First-principles data

Compound & Space group & Case & Method & Remark & Result & experiment \\
\hline
S₂As₂O₉ & P2₁/c & pressurized to 1.5 GPa & rVV10 & - & directional harmonic mean hole mass ⟨1/m_h*⟩⁻¹ 2.158 m_e & - \\
cubic perovskite NaNbO₃ & - & pressurized to 2 GPa & DFT (r2SCAN) & doubtful & directional harmonic mean hole mass ⟨1/m_h*⟩⁻¹ 1.579 m_e & - \\
Li6PO5I & F-43m & +2% biaxial strain in the (001) plane & DFT-PBEsol & doubtful & directional harmonic mean hole mass ⟨1/m_h*⟩⁻¹ 2.814 m_e & - \\
RbFeF₆ & R3̄ & - & DFT-PBEsol & - & directional harmonic mean hole mass ⟨1/m_h*⟩⁻¹ 4.395 m_e; maximum atom-resolved spin moment 2.300 Bohr magnetons; G_H 7.80 GPa; Young's modulus E in the Hill approximation 20.16 GPa; elastic modulus C11 29.83 GPa; elastic modulus C12 11.34 GPa & - \\
LaSO & Cmce & -1.2% biaxial strain in the (010) plane & DFT-PBEsol & doubtful & directional harmonic mean hole mass ⟨1/m_h*⟩⁻¹ 0.948 m_e & - \\
Rb₂Na₃Br₅ & C2/m & - & DFT (r2SCAN) & - & directional harmonic mean hole mass ⟨1/m_h*⟩⁻¹ 1.395 m_e & - \\
Mg₄Bi₂O & I4/mmm & - & r2SCAN+rVV10 & doubtful: the gap is so narrow that the bands may be inverted & directional harmonic mean hole mass ⟨1/m_h*⟩⁻¹ 0.275 m_e & - \\
AuBiO2 & C2/m & - & DFT (LDA) & doubtful & directional harmonic mean hole mass ⟨1/m_h*⟩⁻¹ 1.396 m_e & - \\
wurtzite GaP & P6₃mc & shear strain of +3.38% between the [11̄00] and [112̄0] directions & PBEsol+D3 & - & directional harmonic mean hole mass ⟨1/m_h*⟩⁻¹ 0.257 m_e; E_strain 3.672 meV/atom; shear stress 1.712 GPa & unstrained GaP (cubic, F-43m): hole mass 0.6 m_e \\
Ag₃AsSe₃ & R3c & (0001) biaxial strain, ε = +1.5% & DFT (r2SCAN) & - & directional harmonic mean hole mass ⟨1/m_h*⟩⁻¹ 0.489 m_e & - \\
C₇H₅P & Pc & - & DFT (LDA) & doubtful & directional harmonic mean hole mass ⟨1/m_h*⟩⁻¹ 3.276 m_e & - \\
SrPtO₃ & Imma & - & DFT (r2SCAN) & - & directional harmonic mean hole mass ⟨1/m_h*⟩⁻¹ 1.687 m_e & - \\
CSe₂ & Cmce & pressurized to 3 GPa & r2SCAN+D3(BJ) & - & directional harmonic mean hole mass ⟨1/m_h*⟩⁻¹ 0.462 m_e & - \\
GaAlSb₂ & Pmm2 & - & DFT-PBEsol & - & directional harmonic mean hole mass ⟨1/m_h*⟩⁻¹ 0.096 m_e; total energy with respect to the P4̄m2 configuration with 22% unlike-atom pairs 1.285 meV/atom & - \\
HfZr2S5Te & P1 & -1% biaxial strain in the (001) plane & rev-vdW-DF2 & - & directional harmonic mean hole mass ⟨1/m_h*⟩⁻¹ 0.333 m_e; E_strain 2.252 meV/atom; average in-plane stress (σ_xx + σ_yy)/2 (tensile > 0) -1.427 GPa & - \\
Ge₂MgSSe₂ & P3̄m1 & - & SCAN+rVV10 & - & directional harmonic mean hole mass ⟨1/m_h*⟩⁻¹ 0.167 m_e & - \\
ScBiS₃ & R3c & (0001) biaxial strain, ε = -2% & r2SCAN+rVV10 & - & directional harmonic mean hole mass ⟨1/m_h*⟩⁻¹ 0.967 m_e & - \\
InAl₃STe₅ & Cm & - & DFT (LDA) & - & directional harmonic mean hole mass ⟨1/m_h*⟩⁻¹ 0.444 m_e & - \\
Tl2ZnF4 & I4/mmm & - & DFT (r2SCAN) & - & directional harmonic mean hole mass ⟨1/m_h*⟩⁻¹ 1.649 m_e & - \\
Ge₂Bi₂Te₅ & P1 & P1-type order, 61% pairs of dissimilar atoms & DFT (LDA) & doubtful & directional harmonic mean hole mass ⟨1/m_h*⟩⁻¹ 0.232 m_e & - \\
H₄SnNBr₃ & R3 & - & PBEsol+D3(BJ) & doubtful: it relaxed to a cell whose proportions differ from the given one's by over 8% & directional harmonic mean hole mass ⟨1/m_h*⟩⁻¹ 0.196 m_e & - \\
C₅H₃Cl₂HgI₂N & C2/c & - & DFT (LDA) & - & directional harmonic mean hole mass ⟨1/m_h*⟩⁻¹ 1.323 m_e & - \\
KNaZn₃O₄ & Cm & (001)-plane biaxial strain: +2.25%, cell clamped out of plane & DFT-PBEsol & doubtful & directional harmonic mean hole mass ⟨1/m_h*⟩⁻¹ 1.039 m_e & - \\
MgSn₃O₄ & P4mm & pressurized to 2 GPa & revTPSS & - & directional harmonic mean hole mass ⟨1/m_h*⟩⁻¹ 0.959 m_e & - \\
Zn₂Sc₃AlO₈ & R3̄m & cell parameters taken from Zn₂Ga₃AlO₈ & DFT (r2SCAN) & - & directional harmonic mean hole mass ⟨1/m_h*⟩⁻¹ 1.045 m_e & - \\
Cs₃RhCl₆ & R3̄ & - & optB88-vdW & doubtful & directional harmonic mean hole mass ⟨1/m_h*⟩⁻¹ 5.990 m_e & - \\
SnPbCd₂Br₄I₄ & P1̄ & (100) biaxial strain, ε = +2.25% & r2SCAN+rVV10+SOC & doubtful & directional harmonic mean hole mass ⟨1/m_h*⟩⁻¹ 1.273 m_e & - \\
orthorhombic CsPbBr₃ & Pnma & - & r2SCAN+rVV10 & - & directional harmonic mean hole mass ⟨1/m_h*⟩⁻¹ 1.550 m_e & hole mass 0.26 m_e (angle-resolved photoelectron spectroscopy) \\
Na2CdMnCl6 & R3 & - & vdW-DF-cx & doubtful & directional harmonic mean hole mass ⟨1/m_h*⟩⁻¹ 1.526 m_e & - \\
CdBr₂ & I4̄2d & - & DFT-PBEsol & - & directional harmonic mean hole mass ⟨1/m_h*⟩⁻¹ 0.926 m_e & - \\
Cd₃HgS₄ & Amm2 & (010)-plane biaxial strain: +1.5%, cell clamped out of plane & DFT (LDA) & - & directional harmonic mean hole mass ⟨1/m_h*⟩⁻¹ 0.324 m_e; E_strain 5.782 meV/atom; average in-plane stress (σ_xx + σ_yy)/2 (tensile > 0) 2.404 GPa & - \\
C₁₂H₆N₂O₂S & P2₁/c & pressurized to 4 GPa & rVV10 & - & directional harmonic mean hole mass ⟨1/m_h*⟩⁻¹ 1.935 m_e & - \\